MgZn5O6 [Cm]
functional: PBE0@PBE
computed band gap: 3.5 eV

BaBeS2 [P3m1]
functional: PBE
volume per atom: 26 Å3/atom

SbVTe4 [Pmn21], under biaxial strain of -3% in the (001) plane
functional: PBE+D3(BJ)
volume per atom: 26 Å3/atom

ordered PbSe0.5Te0.5 [P3m1]
functional: PET-MAD-S 1.6 (machine-learned potential)
volume per atom: 40 Å3/atom

ordered Hf0.75Zr0.25O2 [P-42m], under biaxial strain of -3.6% in the (001) plane
functional: r2SCAN
volume per atom: 10 Å3/atom

ordered YSc0.5Al0.5N2 [P2/m], 6 GPa
functional: SevenNet-l3i5 (machine-learned potential)
volume per atom: 12 Å3/atom

Pb2ZnSSe2 [I-4m2]
functional: PBEsol0
computed band gap: 1.9 eV

FeNiB2 [I-4m2], under biaxial strain of -3.6% in the (001) plane
functional: r2SCAN
electronic density of states near the Fermi level (within about 0.2 eV): 0.425 states/eV per atom
spin polarization near EF: 4.67 %
largest local magnetic moment (spin contribution): 1.662 μB

InGaSe2, sheet, +0.75% biaxial strain in its plane
functional: rev-vdW-DF2
effective mass of electrons: 0.16 m₀

Ba3InCoO6 [R-3c]
functional: r2SCAN
net magnetic moment μ: 0.0 μB per atom

Ti7PdSi8 [Pm]
functional: MACE-MPA-0 (machine-learned potential)
formation energy from the elements: -0.7 eV/atom

YLuAl2O6 [P-3m1], under biaxial strain of -2% in the (10-10) plane
functional: r2SCAN
effective mass of electrons: 0.40 m₀

fluorite-type PtGa2
functional: PBE
crystal density: 10.24 g/cc
⟨dNN⟩: 2.602 Å
lattice constant a: 6.010 Å
average nearest-neighbor distance at the 4-coordinate Ga site: 2.602 Å
expt.: a = 5.923 Å (cubic)

Pb8Cd2S5Te5 [Cm], +2% uniaxial strain along [100]
functional: HSE06@PBE
computed band gap: 1.3 eV

Cr3Mn3Ir2 [P-6m2]
functional: SevenNet-l3i5 (machine-learned potential)
volume per atom: 12 Å3/atom

lanthanum lutetium oxide [P-3m1], 1.5 GPa
functional: PBE
volume per atom: 14 Å3/atom

β-Si3N4 [P63/m], started as P63
functional: PBE
formation energy from the elements: -1.1 eV/atom
expt.: formation enthalpy = -828 kJ/mol (powder, 298.15 K, fluorine combustion calorimetry)

zinc-blende ZnTe
functional: PBE0
computed band gap: 2.5 eV
expt.: band gap = 2.25 eV (zinc blende)

Ti [Fm-3m]
functional: PBE
electronic density of states near the Fermi level (within about 0.2 eV): 1.717 states/eV per atom
Fermi-surface average of vF: 3.383 10⁵ m/s
Voigt–Reuss–Hill shear modulus: 37.75 GPa
Young's modulus (Voigt–Reuss–Hill average): 101.6 GPa
elastic stiffness c11: 135.3 GPa
elastic stiffness c12: 97.32 GPa
expt.: Ti (P63/mmc): shear modulus = 46 GPa (ultrasonic pulse-echo), Young's modulus = 106 GPa (tensile)

niobium phosphide [P63/mmc], optimized from the NiAs prototype
functional: PBE
electronic density of states near the Fermi level (within about 0.2 eV): 0.425 states/eV per atom
total energy with respect to the I41md structure: 54.79 meV atom⁻¹

ordered Mg0.5Cd0.5S [P3m1], uniaxial strain ∥ [1-100]: +1%, transverse dimensions constant
functional: PBE
⟨dNN⟩: 2.501 Å
smallest first-neighbour distance of cadmium: 2.557 Å
maximum first-shell bond length around cadmium: 2.576 Å

LiAgCl2 [R-3m]
functional: HSE06@PBE
computed band gap: 4.1 eV

ordered Ba0.5Sr0.5TiO3 [Fm-3m]
functional: PBEsol
effective mass of electrons: 0.56 m₀

NiCu2Al [R3m]
functional: MACE-MPA-0 (machine-learned potential)
formation energy from the elements: -0.1 eV/atom